Simulation summary

Within HSE06, the CuGdOSe(100) surface (P4/nmm) (3.9 Å thin film) is found to have a computed E_gap of 1.86 eV.

Within LDA, L12 SnPt3 is found to have a computed E_gap of 0.00 eV.

Cu2Ag2TiTe4 (C2) was studied in GAM, where its computed E_gap equals 0.93 eV.

The (110) surface of La5NS4 (I4/mmm) (5.7 Å film) was studied in HSE06, where its computed E_gap equals 0.00 eV.

the BiFeO4(110) surface (I4_1md) (9.7 Å thin film) was studied in r2SCAN, where its computed E_gap equals 0.53 eV.

Within MS2, V6GeAs (Pm-3) is found to have a computed E_gap of 0.00 eV.

Within vdW-DF3-opt2, the In4AuPd(101) surface (P4/mmm) (14.9 Å thin film) is found to have a computed E_gap of 0.00 eV.

Hg6Cd4Se4Te5S (Pm) was studied in sX-LDA, where its computed E_gap equals 0.00 eV.

Within r2SCAN, the (100) surface of YbRu2Si2 (I4/mmm) (8.3 Å film) is found to have a computed E_gap of 0.00 eV.

Within HSE06, a (100) film of PtPdZn4 (about 8 Å thick (on the ordered crystal's own axes), with Cd for the outermost Zn) is found to have a computed E_gap of 0.00 eV.

K2NiF4-type Ca2SiO4 (I4/mmm) was studied in HSE06, where its computed E_gap equals 6.15 eV.

Ca6SeTe5 (C2/m) was studied in revPBE0, where its computed E_gap equals 3.10 eV.

the GaO(001) surface (P4_12_12) (11.2 Å thin film) was studied in r2SCAN+SOC, where its computed E_gap equals 0.00 eV.

Within HSE06, a slab cut parallel to the (10-10) plane of Zn2Cd3MgS6 (~12 Å thick ({11-20} of the parent hexagonal lattice), outermost S replaced by Se) is found to have a computed E_gap of 3.20 eV.

the D019 AlLa3(0001) surface (8.1 Å thin film) was studied in WC, where its computed E_gap equals 0.00 eV. Measurements on bulk AlLa3 (P63/mmc) find a band gap of 0 eV (a metal, no gap).

Within PBEsol, the (10-10) surface of Hf2VN3 (P-3m1) (10.8 Å film) (remark: doubtful) is found to have a computed E_gap of 0.00 eV.

Within vdW-DF3-opt1, the columbite TiO2(110) surface (10.5 Å thin film) is found to have a computed E_gap of 2.68 eV. Measurements on TiO2 (Pbcn) find an optical gap of 3.18 eV (nanostructure, roughly, taken as an indirect gap, at an unstated temperature, by EELS and diffuse reflectance, on a nanocrystalline powder).

A 2D slab of ZrCu2S3 (P2_1/m) (2-layer) was studied in HISS (remark: doubtful: the cells may differ in a second way, such as a distortion that only some of them made, so their differences needn't come from the stated change), where its computed E_gap equals 1.76 eV.

VSe2H (R3m) was studied in rev-vdW-DF2, where its computed E_gap equals 0.79 eV.

Within optB88-vdW, Sb4Te3 (C2/m) is found to have a computed E_gap of 0.00 eV.

Within r2SCAN, the (100) surface of Hg5SeTe4 (I-4) (20.3 Å film) is found to have a computed E_gap of 0.60 eV.

BiInO3 (R3c) was studied in mBJ, where its computed E_gap equals 4.06 eV.

the Fe2RuZr3(101) surface (P4/mmm) (6.0 Å thin film) was studied in PBEsol+DMFT, where its computed E_gap equals 0.00 eV.

Within r2SCAN, Be4Sn4P4Bi3Sb (P1) is found to have a computed E_gap of 0.14 eV.